Crystal  Space group  lab value  Method  Average volume per atom [Å^3/atom]
Ni2Np  Fd-3m  volume = 14.90 Å³/atom (diffraction)  r²SCAN  14.9